Calculated properties

When substitutional Pt on the Al site (Pt_Al) (site 3 of 3) in Al5W (P6_322) (site fraction 1/30) is calculated with HSE06 hybrid DFT, the substitution energy E_sub is -1.45 eV.
When YRuO3 (Pnma) is calculated with vdW-DF-C09, the theoretical energy gap is 0.00 eV. Experimentally, it has a band gap of 0.07 eV (temperature dependence of resistivity).
When the (101) surface of HfTi2Al4 (I4/mmm) (8.3 Å film) is calculated with SOGGA, the surface energy per unit area is 2.01 J/m2.
When the (1 1 0) surface plane of Ag4Sn (I4/m) (13.8 Å thick) is calculated with r2SCAN meta-GGA, the WF is 3.96 eV.
When ordered In2BiSe0.25S0.75 (C222) is calculated with r2SCAN meta-GGA, the mean atomic volume is 27.0 Å³ per atom.
We ran r2SCAN meta-GGA on Cu2I4Mg (I-42m) and found that its E_f is -0.75 eV atom⁻¹.
When Ba2CaNbO6 (C2/m) is calculated with DFT (PBEsol), the mean atomic volume is 15.0 Å³ per atom.
We ran HISS on the (110) surface of Heusler ScPd2In (Fm-3m) (6.9 Å film) and found that its WF is 4.24 eV.
We ran HISS on a neutral Ti vacancy (V_Ti) (site 3 of 3) in In6Ti5 (Immm) (33 atoms/cell) and found that its density of states N(E) averaged over approximately EF ± 0.4 eV is 0.473 states/eV per atom.
We ran HSE06 hybrid DFT on a neutral F interstitial in Sc2IrO6 (P42/mnm) (36-atom cell, from the pure elements) (remark: doubtful: it includes the strain energy of another functional's geometry) and found that its defect formation enthalpy ΔHf is -0.04 eV.
We ran r2SCAN meta-GGA on a neutral N vacancy (Vac_N) (site 1 of 6) in N6TiVW4 (Pm) (24 atoms/cell) and found that its density of states N(E) averaged over approximately EF ± 0.4 eV is 0.313 states/eV per atom.
We ran HSE06 hybrid DFT on the (1 0 0) surface plane of Co2GeNSr (Cmcm) (5.8 Å thick) (remark: doubtful: it includes the strain energy of another functional's geometry) and found that its surface energy per unit area is 1.40 J/m2.